Computed values

Formula & Symmetry & System & Functional & Remark & Atomic volume [Å³ per atom] & experiment \\
\hline
TaVCN & R3m, no. 160 & - & PBEsol & - & 10 & - \\
LuYOsZn & F-43m & - & PBEsol & - & 19 & - \\
ZrNiGe2 & Pmn2_1, no. 31 & -1% biaxial strain in the (010) plane & MACE-MPA-0 (machine-learned potential) & - & 16 & - \\
Ga2YBN4 & Cm, no. 8 & - & PBEsol & - & 11 & - \\
hcp Cu & P6_3/mmc, no. 194 & - & PBE & - & 12 & Cu (Fm-3m): volume 11.50 Å³/atom (diffraction) \\
Pb5Zr3Hf2O15 & R3m, no. 160 & - & PBE & - & 15 & - \\
GaAlO3 & R3c, no. 161 & -3% biaxial strain in the (0001) plane & PBE+D3(BJ) & - & 9 & - \\
RbMnSb & P4/nmm, no. 129 & +3% biaxial strain in the (001) plane & SevenNet-0 (machine-learned potential) & - & 34 & unstrained RbMnSb (P4/nmm): volume 31.60 Å³/atom (diffraction) \\
HfZr2VN4 & Pmm2, no. 25 & +1.2% uniaxial strain along [010] & PET-OMat-S (machine-learned potential) & - & 11 & - \\
tetragonal BaTiO3 & P4mm, no. 99 & at 4 GPa & PBEsol+U & doubtful & 13 & BaTiO3 (P4mm) at ambient pressure: volume 12.85 Å³/atom (diffraction) \\
NbMoO5 & Amm2 & at 8 GPa & PBE & - & 13 & - \\
Pd3Au3Sn2 & Pmm2 & at 12 GPa & PET-OMat-S (machine-learned potential) & - & 16 & - \\
S2MoO9 & P-3m1, no. 164 & - & PBEsol & - & 10 & - \\
TiSiC2 & P63mc & at 4 GPa & LDA & - & 11 & - \\
FeCoPdNi & Pmmm & -1.5% biaxial strain in the (100) plane & EAM (force field) & - & 12 & - \\
TiNbCN & R3m & - & PW91 & - & 11 & - \\
MnAl & Pm-3m, no. 221 & - & optB86b-vdW & - & 13 & - \\
LiFeMn2O6 & R3, no. 146 & - & SevenNet-l3i5 (machine-learned potential) & - & 10 & - \\
KYHf2O6 & I-42m, no. 121 & - & PBEsol & doubtful & 13 & - \\
Bi2InGaO6 & P-3m1, no. 164 & - & PBEsol & - & 15 & - \\
tetragonal TlSe & I4/mcm & - & LDA & - & 26 & volume 28.02 Å³/atom (diffraction) \\
TiMoN2 & P6_3/mmc, no. 194 & at 12 GPa & r2SCAN & - & 9 & - \\
Mg2SO & P4/mmm, no. 123 & -0.5% biaxial strain in the (001) plane & PBE & - & 14 & - \\
SnO2 & Fd-3m, no. 227 & - & PBE & - & 29 & SnO2 (P42/mnm): volume 11.92 Å³/atom (diffraction) \\
λ-Ta2O5 & - & at 10 GPa & PBEsol & - & 12 & Ta2O5 (Pmmm) at ambient pressure: volume 12.73 Å³/atom (diffraction) \\
CoAgBr2 & R3m, no. 160 & - & SevenNet-l3i5 (machine-learned potential) & - & 26 & - \\
gamma-CuTi-type TiAg & - & -0.8% biaxial strain in the (110) plane & EAM (force field) & - & 18 & unstrained TiAg (P4/mmm): volume 17.17 Å³/atom (diffraction) \\
Hf2Ti5N7 & C2/m, no. 12 & C2/m order with 48% unlike pairs & PBE & - & 10 & - \\
Ta2VSi6 & C222, no. 21 & -3% biaxial strain in the (001) plane & SevenNet-l3i5 (machine-learned potential) & - & 14 & - \\
GeSi7 & I-42m, no. 121 & - & PET-MAD-S 1.6 (machine-learned potential) & - & 20 & - \\
Nb3S4 & P63/m & - & r2SCAN+SOC & - & 20 & - \\
Bi2RuFeO6 & R3, no. 146 & - & MACE-MPA-0 (machine-learned potential) & - & 13 & - \\